Calculated properties

[PBEsol] wurtzite indium nitride (space group P6₃mc, no. 186): mean atomic volume = 15.3 A^3/atom [observed: volume = 15.39 Å³/atom (diffraction)]
[PET-OMat-S+D3(BJ) (machine-learned potential)] Mg₂CaHgO₄ (space group R3m, no. 160): mean atomic volume = 11.7 A^3/atom
[PBEsol] HAlO2 (space group Pa-3): mean atomic volume = 6.8 A^3/atom [observed: HAlO2 (Pnma): volume = 7.37 Å³/atom (diffraction)]
[PBEsol] Zn₂AsI (space group R3m, no. 160), under biaxial strain of +1% in the (0001) plane: mean atomic volume = 27.1 A^3/atom
[PBE+D3(BJ)] rhombohedral Bi (space group R-3m): mean atomic volume = 34.5 A^3/atom [observed: volume = 35.38 Å³/atom (diffraction)]
[r2SCAN] Ruddlesden–Popper Ba₃Zr₂O₇: mean atomic volume = 16.1 A^3/atom
[PET-MAD-S 1.6 (machine-learned potential)] Ca₃CTe (space group Pm3̄m, no. 221), -0.75% axial strain in the [001] direction: mean atomic volume = 24.8 A^3/atom
[GFN1-xTB (tight binding)] InGa₅P₃As₃ (space group Cm, no. 8), under biaxial strain of -1.5% in the (001) plane: mean atomic volume = 23.0 A^3/atom
[PW91] ordered SnS₀.₅Te₀.₅ (space group Cm, no. 8), -2% axial strain in the [100] direction: mean atomic volume = 28.9 A^3/atom
[r2SCAN] CaGaSiH (space group P3m1, no. 156): mean atomic volume = 17.1 A^3/atom [observed: volume = 17.26 Å³/atom (diffraction)]
[SCAN] tetragonal BaNi2As2 (space group I4/mmm): mean atomic volume = 19.8 A^3/atom
[PBEsol] face-centered cubic aluminum: mean atomic volume = 16.1 A^3/atom [observed: volume = 16.60 Å³/atom (diffraction)]
[SevenNet-l3i5 (machine-learned potential)] Mn5Si3-type Zr₅Si₃ (space group P6₃/mcm, no. 193): mean atomic volume = 19.4 A^3/atom [observed: volume = 18.71 Å³/atom (diffraction)]
[PET-OMat-S (machine-learned potential)] BaCrSb₂ (space group I4/mmm, no. 139) (remark: not the ground state): mean atomic volume = 31.2 A^3/atom
[PBEsol] Li₄NbO₄ (space group I4/m, no. 87), under biaxial strain of +1.5% in the (001) plane: mean atomic volume = 10.7 A^3/atom
[PBE] YInAlN3 (space group P-3m1), P-3m1 order with 0% unlike pairs: mean atomic volume = 12.1 A^3/atom